First-principles data

compound  symmetry  system  measured  functional  remark  result
In6SSe2Te6  -  2D form  -  DFT-PBE  -  nearest-neighbor distance averaged over all atoms 2.830 angstrom; vertical distance between the top and bottom atoms 6.969 angstrom; a-axis lattice constant 7.165 angstrom; average of the 6 shortest interatomic distances from the In site 2.964 angstrom
GaAlO3  No. 161  -  GaAlO3 (alloy, R-3c): band gap = 6.45 eV (film, XPS energy-loss onset)  HSE06@PBE  -  calculated energy band gap 5.69 eV
Cu2AuAg  Pmm2  -  -  SevenNet-0 (machine-learned potential)  -  V/N 15.3 Å³/atom
In2CdGeO6  No. 187  -  -  MACE-MPA-0 (machine-learned potential)  -  Voigt–Reuss–Hill shear modulus 27.47 GPa; Young's modulus (Voigt–Reuss–Hill average) 74.05 GPa; c11 188.1 GPa; c12 152.1 GPa; c13 44.71 GPa; c33 62.09 GPa
calcite-type InBO3  -  -  -  DFT-PBEsol  -  calculated minimum vertical band gap 3.265 eV
ZnPbS2  No. 156  -  -  rev-vdW-DF2  doubtful  conduction-band effective mass 0.41 m₀
Sn2GeSeTe2  No. 164  -1.5% (10-10) biaxial strain  -  DFT-PBE  -  V/N 28.5 Å³/atom
BaAl2Si2O8  P-3  -  BaAl2Si2O8 (phase not stated): formation enthalpy = -4222.1 kJ/mol (298 K)  DFT-PBEsol  -  formation energy -3.07 eV per atom
TiCrN2  P4/mmm  +2.4% biaxial strain in the (110) plane  -  DFT-PBEsol  -  calculated energy band gap 0.00 eV
Mn3SO6  No. 146  -  -  PET-OMat-S (machine-learned potential)  -  bulk modulus B 131 GPa
VCr3Si4  R3  +0.8% biaxial strain in the (0001) plane  -  DFT-PBEsol  -  V/N 12.2 Å³/atom
SnSiO4  No. 65  -  -  DFT (r2SCAN)  -  formation energy -2.27 eV per atom
SrBaTe2O6  No. 6  -  -  DFT (LDA)  -  formation energy -2.24 eV per atom
Pd3Ag2CuSn2  Pmm2  -  -  MACE-MPA-0 (machine-learned potential)  -  V/N 17.0 Å³/atom
GaAl7N4P4  No. 6  [010]–[001] shear strain: +3%  -  PET-OMat-S+D3(BJ) (machine-learned potential)  -  E(ε) − E(0) 2.457 meV atom⁻¹; tangential stress 1.772 GPa
Al2GaAs3  No. 156  -  -  GW (G0W0 from PBE)  -  calculated energy band gap 1.86 eV